Computed values

| Formula | Symmetry | Functional | Remark | Magnetic moment [μB per atom] | experiment |
|---|---|---|---|---|---|
| BaSrB2O5 | P4/nbm | DFT (r2SCAN) | - | 0.0 | - |
| iron aluminum oxide Fe<sub>3</sub>AlO<sub>6</sub> | R32 | r2SCAN+U | - | 0.0 | - |
| ZrCuSiAs-type LaMnAsO | P4/nmm | r2SCAN+rVV10 | - | 0.0 | - |
| zb-MnAs | - | DFT (r2SCAN) | - | 2.0 | MnAs (phase not stated): saturation moment per atom = 1.7 μB (saturation moment at 0 K) |
| Mn6CrO7 | I-4m2 | DFT (r2SCAN) | - | 0.0 | - |
| rhombohedral LaFeO<sub>3</sub> | R-3c | DFT (r2SCAN) | - | 0.0 | LaFeO3 (orthorhombic perovskite, Pnma): saturation moment per atom = 0.0088 μB (single crystal, in a saturating field, weak ferromagnetic moment of canted antiferromagnet, bulk) |
| lithium strontium iron arsenide LiSrFeAs<sub>2</sub> | P3m1 | DFT (r2SCAN) | - | 0.0 | - |
| potassium copper cobalt sulfide KCuCoS<sub>2</sub> | I-4m2 | DFT (r2SCAN) | the magnetic order is undecided | 0.0 | - |
| LiNbO3-type FeScO<sub>3</sub> | R3c | r2SCAN+U | - | 0.0 | - |
| lanthanum manganese silicide LaMn<sub>2</sub>Si<sub>2</sub> | I4/mmm | DFT (PBE) | - | 0.0 | net moment = 0.688 μB/atom (give or take 0.08, the ferromagnetic component of a canted order, at 3 K, by neutron diffraction, on a powder) |
| ThP | Fm-3m | DFT (r2SCAN) | - | 0.0 | - |
| barium manganese oxide BaMn<sub>2</sub>O<sub>3</sub> | Immm | DFT (r2SCAN) | - | 0.0 | - |
| BaFeON | P2<sub>1</sub> | DFT (r2SCAN) | - | 0.0 | - |
| CuNi3O4 | P4/nmm | DFT (r2SCAN) | - | 0.0 | - |
| B2 LuIr | - | DFT (r2SCAN) | - | 0.0 | - |
| wurtzite LiBr | P63mc | DFT (r2SCAN) | - | 0.0 | - |
| trirutile Fe<sub>2</sub>TeO<sub>6</sub> | - | r2SCAN+U | - | 0.0 | - |
| hafnium iridium silicide HfIrSi | P-62m | DFT (r2SCAN) | - | 0.0 | - |
| MnFeCo<sub>2</sub> intermetallic | Fm-3m | DFT (r2SCAN) | - | 2.3 | - |
| manganese nickel germanide Mn<sub>2</sub>Ni<sub>3</sub>Ge | I4/mmm | DFT (r2SCAN) | - | 1.6 | - |
| manganese oxide MnO | Pm-3n | r2SCAN+U | - | 0.0 | - |
| Li2HfO3 | C2/c | DFT (r2SCAN) | - | 0.0 | - |
| full-Heusler Ni<sub>2</sub>MnAl | - | DFT (r2SCAN) | - | 1.2 | - |